Calculated properties

At the DFT-PBE level, substitutional Zn on the Li site (Zn_Li) (site 2 of 2) in monoclinic Li4CuFeCl8 (C2/m) (substitution level 1/8) shows a density of states within about 0.4 eV of the Fermi level of 0.259 states/eV per atom, a spin polarisation near the Fermi level of -80.23 %, a net spin moment of the cell of 9 μB and a largest spin moment on one atom of 3.685 μB. According to DFT-r2SCAN, substitutional Ru on the Co site (Ru_Co) (next to 12 Co) in tetragonal FeCo3 (P4/mmm) (substitution level 1/24) has a density of states within about 0.4 eV of the Fermi level of 0.726 states/eV per atom, a spin polarisation near the Fermi level of -61.22 %, a net spin moment of the cell of 65.37 μB and a largest spin moment on one atom of 2.918 μB. According to DFT (LDA), substitutional Ti on the Nb site (Ti_Nb) in Heusler NbRu2Al (substitution level 1/8) (remark: doubtful) has a density of states within about 0.4 eV of the Fermi level of 0.191 states/eV per atom. At the DFT-r2SCAN level, a neutral native Cu interstitial (Cu_i) in tetragonal Th2Cu (I4/mcm) (24-site supercell) shows a density of states within about 0.4 eV of the Fermi level of 1.047 states/eV per atom. According to MS2, tetragonal Mn2CuAuIn8 (P422) (remark: not the ground state) has a density of states within about 0.4 eV of the Fermi level of 0.558 states/eV per atom, a spin polarisation near the Fermi level of -28.92 % and a largest spin moment on one atom of 3.662 μB. According to DFT-PBE, body-centered cubic Mo has a density of states within about 0.4 eV of the Fermi level of 0.654 states/eV per atom, a Drude plasma energy (mean over directions) of 8.552 eV and a resistivity times mean free path, ρλ (mean over directions) of 6.055 10⁻¹⁶ Ω m². In the lab, it shows a plasma energy of 7.46 eV (Drude fit by eye to infrared optical constants). In the lab, Mo (Im-3m) shows a product of resistivity and mean free path of 6.2 10⁻¹⁶ Ω m² (film, 295 K, by Fuchs' model, Fuchs-Sondheimer fit of resistivity against thickness). According to TPSS, Pt2SSe3 (P3m1) has a density of states within about 0.4 eV of the Fermi level of 0.222 states/eV per atom. At the DFT-PBE level, a neutral C vacancy in Nb3CN2 (P-6m2) (24-atom cell) shows a density of states within about 0.4 eV of the Fermi level of 0.334 states/eV per atom. According to r2SCAN+rVV10, monoclinic AlBP2 (C2/m) has a density of states within about 0.4 eV of the Fermi level of 0.041 states/eV per atom. At the DFT-PBEsol level, a neutral Al-on-Au antisite (Al_Au) in tetragonal Al2Au (I4/mcm) (24-site supercell) shows a density of states within about 0.4 eV of the Fermi level of 0.311 states/eV per atom. According to DFT-r2SCAN, a neutral native Si interstitial (Si_i) in monoclinic Co2Ni3Si10 (C2/m) (45-site supercell) has a density of states within about 0.4 eV of the Fermi level of 0.198 states/eV per atom. At the DFT (LDA) level, substitutional As on the Pb site (As_Pb) (6-fold site) in shandite-type Rh3Pb2Se2 (substitution level 1/8) shows a density of states within about 0.4 eV of the Fermi level of 0.532 states/eV per atom.